DFT results

When Cd₂HgS₂Se in No. 44 is calculated with PET-OMAD-S (machine-learned potential), the polycrystalline shear modulus in the Voigt-Reuss-Hill approximation is 14.90 GPa, the Young's modulus (Voigt–Reuss–Hill average) is 41.09 GPa, the Hill-averaged Poisson ratio is 0.379, the speed of sound (longitudinal, polycrystalline) is 3.551 km/s, the shear sound speed (polycrystalline) is 1.569 km/s and the Debye temperature from elastic wave velocities is 178.0 K. We ran r²SCAN on Ti₄CN₃ in No. 65 and found that its B0 is 287 GPa. We ran r²SCAN on Pt6GaSb in Fm-3m and found that its softest optical mode frequency at q = 0 (negative if unstable) is -54.24 cm-1. We ran MACE-MPA-0 (machine-learned potential) on PbGaAlSe₄ in No. 125 and found that its average volume per atom is 27.5 Å³ per atom. When ZrMn₂Co₂Cu in No. 44 is calculated with GGA-PBEsol (remark: not the ground state), the density ρ is 8.543 g/cm^3, the average nearest-neighbor distance ⟨dNN⟩ is 2.422 Å, the unit cell dimension a is 4.541 Å, the b is 4.851 Å, the c is 6.750 Å and the Co–neighbour distance averaged over the 6 closest atoms is 2.387 Å. When CaIrO3-type MgGeO₃ is calculated with r²SCAN, the average high-frequency dielectric constant is 3.648 and the long-wavelength refractive index n∞ averaged over polarisation directions is 1.910. Experiment gives MgGeO3 (phase not stated) a refractive index of 1.759 (at 589 nm, greatest principal value). When GaPO4 in I-4 is calculated with GGA-PBEsol, the average volume per atom is 15.1 Å³ per atom. In the lab, GaPO4 (P3121) shows a volume of 12.60 Å³/atom (173 K, diffraction). We ran r²SCAN on BaZn₂Ge₂ in No. 69 and found that its ΔEf is -0.44 eV per atom. When CuInSO in C2/m is calculated with HSE, the maximum zone-centre vibrational frequency of the computational cell is 592.1 cm-1 and the ΔE_mix vs. R3̄m CuInO₂ and R3̄m CuInS₂ is 56.42 meV per atom. We ran r²SCAN on BaSrSnS4 in Ama2 and found that its ΔEf is -1.68 eV per atom. We ran MS-PBEl on KGaSe₂ in No. 140 and found that its mh* (harmonic average over directions) is 0.827 m_0. We ran RS-DDH on Rb₂K₃AuO₂Te in No. 25 (same cell size and shape as Rb₂K₃AgO₂Te) and found that its theoretical band gap is 3.53 eV. We ran r²SCAN+SOC on Mo2AuC in R-3m and found that its ΔEf is 0.00 eV per atom. We ran vdW-DF-cx on W₂IrCo in No. 139 (same cell size and shape as W₂IrRh) and found that its net spin moment is 0.00 μB per atom. When Ti₂Ta₄CN₅ in No. 156 is calculated with rev-vdW-DF2, the DOS within ~0.4 eV of EF is 0.446 states/eV per atom, the near-EF spin polarization is 5.10 % and the highest spin moment of any atom is 0.486 μ_B. When RbLaIn₂Cl₆ in No. 146 is calculated with PET-OMat-S (machine-learned potential), the average volume per atom is 37.9 Å³ per atom. When Rb₂PdH₆ in No. 225 is calculated with RPA@r²SCAN, the ΔEf is -0.21 eV per atom. We ran HSE on Pb₅Se₄Te in No. 12 and found that its theoretical band gap is 0.88 eV. When HfVI₆ in No. 12 (under biaxial strain of +1.5% in the (0001) plane, other dimensions fixed) is calculated with DFT-LDA, the highest spin moment of any atom is 2.690 μ_B. We ran GGA-PBEsol on Co₂SbAsS₂ in No. 4 (+2% strain applied along the [001] axis) and found that its ΔE vs. the undeformed cell is 5.445 meV per atom and its stress along the uniaxial loading direction (positive for tension) is 5.733 GPa. We ran r²SCAN on YCuAu₂ in No. 123 and found that its DOS within ~0.2 eV of EF is 0.532 states/eV per atom and its ⟨vF⟩ is 6.478 10⁵ m/s. We ran PBEsol+DMFT on Hf₂SnVSe₈ in No. 156 and found that its largest lasting magnetic moment of any d shell in the paramagnetic regime is 1.231 μ_B, its maximum short-time (τ = 0) d-shell moment is 2.065 μ_B and its quasiparticle mass renormalisation is 2.058. When MoRu₃Si₄ in No. 146 is calculated with HSE (remark: without LO-TO splitting), the highest Γ-point phonon frequency is 448 cm-1. We ran r²SCAN on Ba₄N₂HI in No. 166 (+1.5% strain applied along the [0001] axis) and found that its average volume per atom is 28.1 Å³ per atom. When Ba₄Y₃LuO₁₀ in No. 8 is calculated with r²SCAN, the static dielectric constant is 17.0. We ran PET-OMat-S (machine-learned potential) on CuHfN2 in I41/amd and found that its second-order elastic constant C44 is 63.60 GPa, its Hill-averaged Poisson ratio is 0.311, its speed of sound (longitudinal, polycrystalline) is 5.375 km/s, its shear sound speed (polycrystalline) is 2.816 km/s and its Debye temperature from elastic wave velocities is 414.6 K. When MgLi2SbS4 in I-42m is calculated with r²SCAN, the DOS within ~0.2 eV of EF is 0.412 states/eV per atom. When Zn₄NiAu in No. 123 (same cell size and shape as Pt₄NiAu) is calculated with GGA-PBEsol, the average nearest-neighbor distance ⟨dNN⟩ is 2.646 Å and the ⟨d⟩ from the Zn site to its 12 NNs is 2.759 Å. We ran DFT-LDA on Ba₂OsH₆ in No. 225 and found that its static dielectric constant is 11.2. When wurtzite AlN in No. 186 (-2.4% (112̄0) biaxial strain) is calculated with PBEsol on HSE06 bands with spin–orbit coupling, the spherically averaged electron mobility μn (300 K) is 625.7 cm²/Vs, the mean electron mobility in the plane of strain at 300 K is 553.5 cm²/Vs, the electron drift mobility at 300 K, perpendicular to the strain plane is 770.0 cm²/Vs, the μp at 300 K (isotropic average) is 71.58 cm²/Vs, the mean mobility of holes parallel to the strained plane at 300 K is 86.91 cm²/Vs and the p-type carrier mobility at 300 K, perpendicular to the plane of applied strain is 40.92 cm²/Vs. Experiment gives unstrained AlN (P63mc) an electron mobility of 426 cm²/(V s). Experiment gives unstrained AlN (wurtzite, P63mc) a hole mobility of 14 cm²/(V s) (highest value). When Cs₂KTlF₄ in No. 8 is calculated with GGA-PBEsol, the B0 is 18 GPa. We ran r²SCAN on CuIr3 in Cmmm (+1.2% uniaxial strain along [100]) and found that its theoretical band gap is 0.00 eV.